1. IrRhCo8 (P3m1), -1.5% biaxial strain in the (0001) plane: DFT-PBE volume 11.6 Å³/atom
2. AgBSi (P63/mmc): SCAN computed band gap 0.00 eV
3. Ru2IrNi2Al5 (P4mm), +2.25% biaxial strain in the (001) plane: DFT-PBEsol density of states within about 0.2 eV of the Fermi level 0.464 states/eV per atom, energy relative to the unstrained cell 13.90 meV/atom, mean in-plane stress, positive in tension 7.752 GPa
4. rocksalt indium nitride (Fm3̄m, No. 225): DFT-PBE bulk modulus 155 GPa [experiment: bulk modulus = 163 GPa (rock-salt, high-pressure phase, zero-pressure value, energy-dispersive XRD)]
5. Y₂ScAlO₆ (P4/mmm, No. 123): DFT-PBEsol hole mass (harmonic mean over directions) 0.816 m_e, shear modulus (Hill average) 112.5 GPa, Young's modulus (Hill average) 282.3 GPa, elastic constant C11 342.8 GPa, elastic constant C12 147.9 GPa
6. AlBN₂ (Pmm2, No. 25): PBE0 computed band gap 4.71 eV
7. CaCH₂S₃Cl (C2/m, No. 12): DFT-PBEsol electron effective mass 0.64 m_e
8. FePt₂Au (P4/mmm, No. 123): MACE-MPA-0 (machine-learned potential) (remark: not the ground state) bulk modulus 202 GPa
9. FePtPdNi (Pmmm, No. 47), ε_biax = +2.4% in the (010) plane, all other strains zero: EAM (force field) energy relative to the unstrained cell 17.90 meV/atom, mean in-plane stress, positive in tension 8.791 GPa
10. CaSbCl (Fmmm): PET-MAD-S 1.6 (machine-learned potential) (remark: without LO-TO splitting) highest zone-center phonon 258 cm-1
11. wurtzite aluminum antimonide (P6₃mc, No. 186), biaxially strained by +0.75% in the (0001) plane: MS2 electron effective mass 0.17 m_e [experiment: unstrained AlSb (F-43m): electron mass = 0.3 m_e (optical)]
12. W₂MoGe₂Si₄ (Cm, No. 8), -3% uniaxial deformation along [010]: MACE-MPA-0 (machine-learned potential) volume 13.9 Å³/atom
13. BiP₃Se₂Te₄ (Imm2, No. 44), at 6 GPa: DFT-r2SCAN longest distance from Se to its first shell of neighbours 3.119 Å, change in volume -10.15 %
14. tetragonal zinc phosphide: PET-OMat-S (machine-learned potential) (remark: without LO-TO splitting) highest zone-center phonon 338 cm-1 [experiment: highest zone-centre phonon = 363 cm⁻¹ (single crystal, 295 K, polarised Raman scattering)]
15. MoSSe (P3m1, No. 156): optB88-vdW (remark: without LO-TO splitting) highest zone-center phonon 366 cm-1 [experiment: MoSSe (Janus 2H-type monolayer, P3m1): highest zone-centre phonon = 444 cm⁻¹ (monolayer, 10 K, Raman)]
16. Bi₂Mn₂O₃Se₂ (I4/mmm, No. 139), +1% uniaxial deformation along [100]: DFT-HSE06 (remark: not the ground state) largest spin moment on one atom 3.998 μB
17. WTi3O8 (C2/m): DFT-PBEsol computed band gap 0.00 eV
18. RuCoNiGe₆ (C2/c, No. 15): DFT-PBEsol formation energy -0.18 eV/atom
19. VMoO5 (I4mm), at 5 GPa: optB88-vdW density of states within about 0.2 eV of the Fermi level 0.282 states/eV per atom
20. WNbTe4 (P21/m): DFT (LDA) density of states within about 0.4 eV of the Fermi level 0.408 states/eV per atom
21. PtPdNi₂ (C2/m, No. 12), +2% [100] uniaxial strain, lateral dimensions fixed: BLYP computed band gap 0.00 eV
22. ordered In₀.₄Ga₀.₄Al₀.₂Sb (R3m, No. 160), biaxially strained by -0.75% in the (0001) plane: DFT-PBE computed band gap 0.00 eV
23. InScS₃, isolated sheet: DFT-PBEsol (remark: doubtful) ionization potential 6.70 eV
24. NiZnTi₂O₆ (R3, No. 146), -3% uniaxial deformation along [11̄00]: rigid-ion Morse (force field) volume 10.2 Å³/atom